Simulation summary

Q: What does PBEsol+D3(BJ) give for Cd2Zn3Se3Te2 (No. 160) (at 1 GPa) (remark: doubtful: the gap is so narrow that the bands may be crossed or inverted)?
A: The calculated E_gap is 0.04 eV.

Q: What does DFT (r2SCAN) give for Ag3NbS2Se2 (Cmm2)?
A: The ΔE_f is -0.54 eV/atom.

Task: estimate the r2SCAN+D3(BJ) result for C12H14N4O2 (No. 14) (at 4.5 GPa).
Answer: volume 7.3 Å³/atom
Experiment gives C12H14N4O2 (P21/c) at ambient pressure a volume of 9.33 Å³/atom (288 K, diffraction).

Q: What does DFT-PBEsol give for La3CuN3 (No. 123)?
A: The DOS within ~0.2 eV of E_F is 0.218 states/eV per atom, the Voigt–Reuss–Hill shear modulus is 64.19 GPa, the Hill-averaged Young's modulus is 164.4 GPa, the c11 is 204.0 GPa, the c12 is 88.82 GPa and the c13 is 63.02 GPa.

Task: estimate the GW (G0W0 from PBEsol) result for CdHgZnS3 (No. 156).
Answer: calculated E_gap 1.03 eV

Task: estimate the PBEsol+DMFT result for Mo3GeSi5 (No. 107) (+1% biaxial strain in the (110) plane).
Answer: calculated E_gap 0.00 eV

Task: estimate the r2SCAN-L result for TaNi6Cd (No. 123) (remark: doubtful: it includes the strain energy of another functional's geometry).
Answer: ΔE_f -0.15 eV/atom

Q: What does DFT-PBEsol give for Ta4Nb3 (No. 191) (on the lattice of Ta4V3)?
A: The DOS within ~0.2 eV of E_F is 0.764 states/eV per atom, the Voigt–Reuss–Hill shear modulus is 86.35 GPa, the Hill-averaged Young's modulus is 237.2 GPa, the c11 is 468.8 GPa, the c12 is 281.3 GPa and the c13 is 200.1 GPa.

Q: What does SCAN give for CaRuO4 (No. 141)?
A: The largest atomic spin magnetic moment is 0.000 μB.

Task: estimate the PBEsol+SOC result for KTmS2 (No. 166).
Answer: calculated E_gap 0.00 eV

Task: estimate the DFT-PBEsol result for Cs2Cu2Cd2Se3S (No. 8) (+2.25% uniaxial strain along [100]) (remark: doubtful).
Answer: harmonic mean of the directional hole effective masses 1.225 mₑ

Q: What does rev-vdW-DF2 give for 1T-manganese ditelluride?
A: The bulk modulus B_0 is 33 GPa.
Experiment gives MnTe2 (Pa-3) a bulk modulus of 34.6 GPa (high-pressure neutron powder diffraction).

Q: What does DFT-PBEsol give for LiBi2NbO6 (No. 14)?
A: The ΔE_f is -1.91 eV/atom.

Task: estimate the HISS result for strontium manganite (No. 167) (remark: not the ground state; doubtful).
Answer: largest atomic spin magnetic moment 2.671 μB
Experiment gives SrMnO3 (cubic, Pm-3m) an ordered moment of 2.6 μB (for Mn, 77 K).

Task: estimate the DFT (r2SCAN) result for BaCo2Pb2 (No. 139).
Answer: DOS within ~0.2 eV of E_F 1.015 states/eV per atom, degree of spin polarisation around E_F -44.46 % and largest atomic spin magnetic moment 1.545 μB

Task: estimate the SCAN result for NbRu2Zn (No. 225).
Answer: ΔE_f -0.34 eV/atom

Task: estimate the DFT-PBEsol result for hexagonal lithium iodate (+2% uniaxial strain along [0001], other dimensions held) (remark: without LO-TO splitting).
Answer: ω_max(Γ) 777 cm-1
As measured, unstrained LiIO3 (P63) has a highest zone-centre phonon of 848 cm⁻¹ (single crystal, E1 polar mode, Raman).

Task: estimate the HSE06+D3(BJ) result for Eu4PdCuZn2 (No. 187).
Answer: ΔE_f -0.26 eV/atom

Q: What does DFT-PBEsol give for Fe2Co3Ga (No. 164) (+2% biaxial strain in the (0001) plane)?
A: The a-axis length is 4.052 angstrom, the unit-cell edge length c is 9.656 angstrom, the ρ is 8.663 g/cm^3, the mean nearest-neighbour distance is 2.395 angstrom, the d_min(Co–first shell) is 2.374 angstrom and the longest Co bond length in the first coordination shell is 2.840 angstrom.

Task: estimate the hybrid DFT (HSE06) result for RuNb3CrN5 (Imm2).
Answer: largest atomic spin magnetic moment 2.945 μB

Q: What does DFT (LDA) give for Mg2ZnHgSe4 (Cm) (+2% uniaxial strain along [100])?
A: The calculated lowest direct bandgap is 0.802 eV.

Q: What does hybrid DFT (HSE06) give for W2TiSe6 (No. 187) (remark: doubtful: the gap is so narrow that the bands may be crossed or inverted)?
A: The calculated lowest direct bandgap is 1.315 eV.

Task: estimate the DFT (r2SCAN) result for NiAs-type chromium(II) sulfide (No. 194) (on the lattice of TiS).
Answer: bulk modulus B_0 23 GPa

Task: estimate the rVV10 result for VOI (No. 13).
Answer: Voigt–Reuss–Hill shear modulus 26.91 GPa, Hill-averaged Young's modulus 67.40 GPa, maximum zone-centre phonon frequency ω_max of the modelled cell 532.8 cm-1, largest atomic spin magnetic moment 1.395 μB and isotropic Poisson ratio (VRH) 0.253

Q: What does DFT-PBEsol give for GaAl2PAs2 (Imm2)?
A: The volume is 22.0 Å³/atom.

Q: What does hybrid DFT (HSE06) give for GeC (P3m1) (at 6 GPa)?
A: The a-axis length is 3.192 angstrom, the unit-cell edge length c is 36.56 angstrom, the ρ is 6.101 g/cm^3, the mean nearest-neighbour distance is 1.955 angstrom, the d_min(Ge–first shell) is 1.955 angstrom and the longest Ge bond length in the first coordination shell is 1.964 angstrom.

Task: estimate the HSE06+D3 result for As2SO2 (No. 1) (P1 order with 44% unlike pairs).
Answer: calculated E_gap 3.72 eV

Q: What does PBEsol+U give for delafossite PdCoO2 (+2% uniaxial strain along [0001], other dimensions held)?
A: The DOS within ~0.2 eV of E_F is 0.142 states/eV per atom, the elastic strain energy is 7.450 meV atom⁻¹ and the applied uniaxial stress (σ > 0 for tension) is 11.48 GPa.

Task: estimate the hybrid DFT (HSE06) result for Zr2N2Te (Immm) (+2% biaxial strain in the (001) plane).
Answer: a-axis length 3.805 angstrom, unit cell dimension b 4.181 angstrom, unit-cell edge length c 12.52 angstrom, ρ 5.638 g/cm^3, mean nearest-neighbour distance 2.332 angstrom and d_min(Te–first shell) 2.999 angstrom

Task: estimate the DFT-PBEsol result for SrScPt2Ga2 (P-3m1).
Answer: bulk modulus B_0 86 GPa

Task: estimate the DFT (r2SCAN) result for TiVAs (No. 189).
Answer: volume 15.1 Å³/atom

Task: estimate the DSH result for Na2FeC5N6H4O3 (No. 58) (-1% biaxial strain in the (001) plane).
Answer: calculated lowest direct bandgap 6.100 eV
Experimentally, unstrained Na2FeC5N6H4O3 (Pnnm) has an optical gap of 2.5 eV (single crystal, along c, 100 K, polarized absorption).